Calculated properties

Compound; Symmetry; System; Functional; Remark; Result; expt.
Ti₄Hf₄CN₇; Amm2; on the lattice of Ti4V4CN7; DFT (PBE); -; theoretical band gap 0.00 eV; -
HfNbN₂; P3m1; -; DFT (LDA); -; "density of states at the Fermi level 0.744 states/eV per atom; mean Fermi velocity 2.644 10⁵ m/s"; -
lanthanum lutetium oxide (LaLuO₃); P6₃/mmc; on the lattice of YLuO3; DFT (PBEsol); -; "mean distance to the nearest neighbour 2.154 Å; mean distance from the La site to its 6 nearest neighbours 2.342 Å"; -
Mo3SnS4Se4; Pmm2; -2.25% biaxial strain in the (010) plane; DFT (LDA); doubtful; density of states within about 0.4 eV of the Fermi level 0.248 states/eV per atom; -
NaLiGa₂Se₄; C222₁; -; DFT (PBEsol); -; energy of formation -0.81 eV/atom; -
rock salt hafnium monoboride; -; -; MACE-MPA-0 (machine-learned potential); without LO-TO splitting; top optical phonon 234 cm-1; -
cadmium bromide (CdBr₂); -; ultrathin sheet; PET-OMat-S (machine-learned potential); -; lowest optical phonon at the zone centre (negative if imaginary) 68.93 cm⁻¹; -
CdSb2; Pna21; -; DFT (r2SCAN); without LO-TO splitting; top optical phonon 183 cm-1; -
LiLaNi₂F₈; I422; -; PBE+U; -; volume 13.0 Å³/atom; -
Fe₂RhCo; Cmmm; -; PW91; -; "density of states within about 0.2 eV of the Fermi level 0.931 states/eV per atom; spin polarisation near the Fermi level -62.12 %; largest spin moment on one atom 2.930 μB"; -
CdCuO₂; P3m1; -; DFT (PBEsol); -; "lattice constant a 3.341 Å; lattice constant c 11.18 Å; density 6.388 g/cm³; mean distance to the nearest neighbour 2.022 Å; shortest distance from O to its first shell of neighbours 1.910 Å; longest distance from O to its first shell of neighbours 2.198 Å"; -
In₂TeSe; Cm; -; r2SCAN+D4; -; theoretical band gap 0.73 eV; -
CsKPtF₆; F4̄3m; -; DFT (PBEsol); -; theoretical smallest direct gap 2.669 eV; -
YGaAl₂O₆; R3; -; MACE-MPA-0 (machine-learned potential); -; energy relative to the R32 order with 100% unlike pairs -62.30 meV/atom; -
La₂LuAlO₆; C2/m; -2.4% uniaxial strain along [010]; DFT (r2SCAN); -; mean electron mass 1.14 m_e; -
MgZn₃O₄; P3m1; -3.6% biaxial strain in the (0001) plane; DFT (PBEsol); -; theoretical band gap 0.95 eV; MgZn3O4 (alloy, P63mc): band gap 3.83 eV (film, optical absorption)
ScGaAlN₃; I4mm; -2% biaxial strain in the (001) plane; DFT (LDA); -; volume 9.3 Å³/atom; -
rutile germanium dioxide; -; -0.75% uniaxial strain along [110]; rigid-ion Morse (force field); -; lowest optical phonon at the zone centre (negative if imaginary) 217.4 cm⁻¹; -
SnSiO₄; Cmmm; +3% biaxial strain in the (001) plane; DFT (PBEsol); without LO-TO splitting; top optical phonon 769 cm-1; -
KSrNb₂O₆; P4/mmm; -; MACE-MPA-0 (machine-learned potential); -; energy of formation -2.79 eV/atom; -
MgS; P63mc; -3% biaxial strain in the (0001) plane; PET-MAD-S 1.6 (machine-learned potential); -; "energy relative to the unstrained cell 14.08 meV/atom; mean in-plane stress, positive in tension -3.414 GPa"; -
hafnium carbide (HfC); P6₃mc; -; DFT (PBE); doubtful; mean electronic relative permittivity 14.25; -
cubic lanthanum aluminate; Pm3̄m; +3% biaxial strain in the (110) plane; SCAN; -; volume 11.3 Å³/atom; unstrained LaAlO3 (Pm-3m): volume 11.11 Å³/atom (diffraction)
SrMgB₈; Pmn2₁; -; MACE-MPA-0 (machine-learned potential); -; lowest optical phonon at the zone centre (negative if imaginary) 92.56 cm⁻¹; -